Simulation summary

According to r2SCAN meta-GGA, the (11-20) surface of Ni2AsBi (space group P-6m2) (5.7 Å film) has a calculated bandgap of 0.0 eV.

According to rev-vdW-DF2, InBr (space group Cmcm) has a calculated bandgap of 1.1 eV. In the lab, it shows a band gap of 2.13 eV (single crystal, 2 K, wavelength-modulated absorption).

According to DFT (PBEsol), ordered Al0.5Ga0.5As(11-20) surface (space group P3m1) (4.0 Å thick film) has a calculated bandgap of 1.9 eV.

At the r2SCAN meta-GGA level, a nanosheet of HfSnMoS6 shows a calculated bandgap of 0.3 eV.

According to HSE03, a sheet of Zr3TiSe8 (space group Pmm2) (1 layer) (remark: doubtful: differences from other cells or methods may come from unequal k-meshes, smearings or other settings) has a calculated bandgap of 1.0 eV.

According to WC, orthorhombic InS(0 1 0) surface (5.3 Å thick film) has a calculated bandgap of 0.0 eV. Experimentally, bulk InS (orthorhombic, Pnnm) has a band gap of 2.11 eV (single crystal, 10 K, optical absorption).

According to RPBE, MgCd2O3(11-20) surface (space group P3m1) (6.9 Å thick film) has a calculated bandgap of 1.2 eV.

According to HSE06@PBE, a nanosheet of Bi2BrCl2I3 has a calculated bandgap of 3.5 eV.

According to HSE06@PBE, Ga3P2As(1 0 0) surface (space group I-4m2) (7.8 Å thick film) has a calculated bandgap of 1.8 eV.

At the DFT-LDA level, NaLiNb2O6 (space group R3) shows a calculated bandgap of 2.9 eV.

According to HSE06 hybrid DFT, a nanosheet of GeSb2Te4 (space group R3m) (2L) (remark: doubtful: the step to a band edge, which was taken from another method's bands, may not hold here) has a calculated bandgap of 0.0 eV.

At the HSE06@PBE level, HgIn2Te4 (space group I-42m) shows a calculated bandgap of 1.1 eV. In experiments on it, the band gap is 0.9 eV (defect stannite, single crystal, 300 K, direct, E perpendicular to c, electroreflectance).

According to vdW-DF-cx, a thin film exposing the (10-10) face of Sr (t ≈ 11 Å, outermost Sr atoms replaced with Pb) has a calculated bandgap of 0.0 eV.

According to DFT (PBEsol), GaSb(1 1 0) surface (4.3 Å thick film) has a calculated bandgap of 0.9 eV. As measured, bulk GaSb (sphalerite, F-43m) has a band gap of 0.72 eV.

According to WC, rock-salt AlAs (space group Fm-3m) has a calculated bandgap of 0.0 eV. When AlAs (F-43m) is measured, the band gap is 2.16 eV (approximate).

At the WC level, Ni3Ga (space group Pm-3m) shows a calculated bandgap of 0.0 eV. In the lab, it shows a band gap of 0 eV (Cu3Au type, a metal, no gap).